{"formula": "N8PbSi5", "sg": "R-3m, No. 166", "xc": "PBEsol", "volume [Å³/atom]": 9}
{"formula": "AsGa3P2", "sg": "P3m1, No. 156", "case": "+1.6% (0001) biaxial strain, out-of-plane dimension fixed", "xc": "LDA+SOC", "hole mass (harmonic mean over directions) [m_e]": 0.134}
{"formula": "InO2Ta", "sg": "R-3m, No. 166", "case": "pressurized to 5 GPa", "xc": "PBEsol", "density of states within about 0.2 eV of the Fermi level [states/eV per atom]": 0.364, "mean Fermi velocity [10⁵ m/s]": 6.762}
{"formula": "La2Sc2SiSn", "sg": "I4mm, No. 107", "xc": "PBE", "remark": "doubtful: it includes the strain energy of another functional's geometry", "energy of formation [eV/atom]": -0.6}
{"formula": "HfLi2O6W", "sg": "R3, No. 146", "case": "uniaxial strain ∥ [0001]: -4.5%, transverse dimensions constant", "xc": "PBE", "mean distance to the nearest neighbour [Å]": 1.944, "shortest distance from Li to its first shell of neighbours [Å]": 1.969, "longest distance from Li to its first shell of neighbours [Å]": 2.232}
{"formula": "ordered GaSe0.75S0.25", "sg": "P3m1, No. 156", "xc": "r²SCAN+D3(BJ)", "energy of formation [eV/atom]": -0.7}
{"formula": "NaYPb2O6", "sg": "P4/mmm", "xc": "PBEsol", "energy of formation [eV/atom]": -1.5}
{"formula": "Al3O6V", "sg": "R3, No. 146", "xc": "PET-OMat-S (machine-learned potential)", "remark": "without LO-TO splitting", "top optical phonon [cm-1]": 694}
{"formula": "BSbO4", "sg": "P3121", "xc": "PBEsol+D3", "volume [Å³/atom]": 11}
{"formula": "ordered Ta0.4Nb0.6N", "sg": "R-3m, No. 166", "case": "pressurized to 10 GPa", "xc": "PBEsol", "density of states within about 0.2 eV of the Fermi level [states/eV per atom]": 0.426}
{"formula": "O7Sc2SiTi", "sg": "Cm, No. 8", "case": "under biaxial strain of -3.6% in the (001) plane", "xc": "PBE", "energy relative to the unstrained cell [meV/atom]": 24.92, "mean in-plane stress, positive in tension [GPa]": -8.867}
{"formula": "GeO2 (germania)", "sg": "Pa-3, No. 205", "xc": "rigid-ion Morse (force field)", "volume [Å³/atom]": 9, "experiment": "GeO2 (P42/mnm): volume = 9.22 Å³/atom (diffraction)"}